{"compound": "trigonal Ba₃HgCd₅P₆", "space_group": "P31m, No. 157", "system": "start: r²SCAN", "method": "G₀W₀@r2SCAN", "minimum direct band gap Eg (G0W0 on r2SCAN) [eV]": 1.19, "difference between the direct and fundamental band gaps (G0W0 from r2SCAN) [eV]": 0.00}
{"compound": "SiAs2S5", "space_group": "C2", "system": "start: r²SCAN", "method": "G₀W₀@r2SCAN", "minimum direct band gap Eg (G0W0 on r2SCAN) [eV]": 4.20, "difference between the direct and fundamental band gaps (G0W0 from r2SCAN) [eV]": 0.21}
{"compound": "cubic SrGeO₃", "space_group": "Pm3̄m, No. 221", "method": "G₀W₀@r2SCAN", "minimum direct band gap Eg (G0W0 on r2SCAN) [eV]": 3.32, "difference between the direct and fundamental band gaps (G0W0 from r2SCAN) [eV]": 0.74, "measured": "smallest direct gap 3.5 eV (cubic perovskite)"}
{"compound": "triclinic Hf₃TaO₇N", "space_group": "P1, No. 1", "method": "G₀W₀@r2SCAN", "minimum direct band gap Eg (G0W0 on r2SCAN) [eV]": 4.94, "difference between the direct and fundamental band gaps (G0W0 from r2SCAN) [eV]": 0.23}
{"compound": "cubic Sr₂Sn", "space_group": "Fm3̄m, No. 225", "system": "start: r²SCAN", "method": "G₀W₀@r2SCAN", "minimum direct band gap Eg (G0W0 on r2SCAN) [eV]": 1.18, "difference between the direct and fundamental band gaps (G0W0 from r2SCAN) [eV]": 0.00}
{"compound": "rhombohedral SiP₂O₇", "space_group": "R3̄, No. 148", "method": "G₀W₀@r2SCAN", "minimum direct band gap Eg (G0W0 on r2SCAN) [eV]": 10.57, "difference between the direct and fundamental band gaps (G0W0 from r2SCAN) [eV]": 0.55}
{"compound": "K2ZnS2", "space_group": "Ibam", "system": "start: r²SCAN", "method": "G₀W₀@r2SCAN", "minimum direct band gap Eg (G0W0 on r2SCAN) [eV]": 4.56, "difference between the direct and fundamental band gaps (G0W0 from r2SCAN) [eV]": 0.00, "measured": "optical gap 3.9 eV (powder, diffuse reflectance)"}
{"compound": "tetragonal Ba₃TiO₅", "space_group": "I4/mcm, No. 140", "method": "G₀W₀@r2SCAN", "minimum direct band gap Eg (G0W0 on r2SCAN) [eV]": 4.79, "difference between the direct and fundamental band gaps (G0W0 from r2SCAN) [eV]": 0.00}
{"compound": "MgTa2S4", "space_group": "Pnnm", "system": "start: r²SCAN", "method": "G₀W₀@r2SCAN", "minimum direct band gap Eg (G0W0 on r2SCAN) [eV]": 1.45, "difference between the direct and fundamental band gaps (G0W0 from r2SCAN) [eV]": 0.49}
{"compound": "cubic Cs₂RbYF₆", "space_group": "Fm3̄m, No. 225", "method": "G₀W₀@r2SCAN", "minimum direct band gap Eg (G0W0 on r2SCAN) [eV]": 10.39, "difference between the direct and fundamental band gaps (G0W0 from r2SCAN) [eV]": 0.00}
{"compound": "hexagonal NaNbS₂", "space_group": "P6₃/mmc, No. 194", "system": "start: r²SCAN", "method": "G₀W₀@r2SCAN", "minimum direct band gap Eg (G0W0 on r2SCAN) [eV]": 1.86, "difference between the direct and fundamental band gaps (G0W0 from r2SCAN) [eV]": 0.74}
{"compound": "cubic Cs₂RbAlBr₆", "space_group": "Fm3̄m, No. 225", "system": "start: r²SCAN", "method": "G₀W₀@r2SCAN", "minimum direct band gap Eg (G0W0 on r2SCAN) [eV]": 6.37, "difference between the direct and fundamental band gaps (G0W0 from r2SCAN) [eV]": 0.00}